| formula | symmetry | system | experiment | functional | result |
|---|---|---|---|---|---|
| Ca2BiF | P2_1/c | (001) surface plane, 10.3 Å thick film | - | vdW-DF3-opt1 | E_vac − E_CBM 2.81 eV |
| Sc3PtC | Imma | neutral vacancy on the scandium sublattice (VSc) (15-fold site), calculated in a cell of 30 atoms | - | r2SCAN+D3(BJ) | N(E) within ~0.4 eV of EF 0.684 states/eV per atom |
| IrRh | Pmmn | (010) surface plane, 11.4 Å thick film | - | MS0 | N(E) within ~0.2 eV of EF 1.107 states/eV per atom |
| Hf2ZrNbN4 | Pmm2 | neutral vacancy on the nitrogen sublattice (VN) (site 4 of 4), calculated in a cell of 32 atoms | - | DFT-HSE06 | N(E) within ~0.4 eV of EF 0.295 states/eV per atom |
| PtSbTe | P2_13 | - | a = 6.48 Å | DFT-r2SCAN | a-axis length 6.604 angstrom; calculated density 10.25 g/cm3; average nearest-neighbour interatomic distance 2.724 angstrom; minimum interatomic distance 2.700 angstrom |
| FeCoGa | I4mm | neutral gallium-on-cobalt antisite defect (GaCo), calculated in a cell of 27 atoms | - | DFT-PBEsol | N(E) within ~0.4 eV of EF 0.809 states/eV per atom; degree of spin polarisation around EF -40.06 %; total spin moment per cell 27.59 μ_B; maximum atom-resolved spin moment 2.207 μ_B |
| CoNbGe2 | P4/nmm | (100) surface, 5.5 Å film | - | DFT-r2SCAN | N(E) within ~0.2 eV of EF 0.669 states/eV per atom |
| LiZrMn2Se6 | P-3m1 | neutral vacancy on the selenium sublattice (VSe) (next to 3 Mn), calculated in a cell of 30 atoms | - | DFT (LDA) | N(E) within ~0.4 eV of EF 0.528 states/eV per atom; degree of spin polarisation around EF 11.75 %; total spin moment per cell 22.15 μ_B; maximum atom-resolved spin moment 3.825 μ_B |
| Sr2CuAsO | P21/m | - | - | SOGGA11 | mh* (harmonic average over directions) 0.283 mₑ |
| MgGa3 | Pm-3m | neutral gallium interstitial (Ga_i), calculated in a cell of 32 atoms | - | DFT-r2SCAN | maximum host-atom displacement 0.478 angstrom |
| TiNbAl | P63/mmc | - | - | r2SCAN+rVV10 | N(E) within ~0.2 eV of EF 0.416 states/eV per atom |
| HfZr2Cu | P4/mmm | neutral copper-on-zirconium antisite defect (CuZr), calculated in a cell of 32 atoms | - | DFT-PBEsol | N(E) within ~0.4 eV of EF 0.913 states/eV per atom |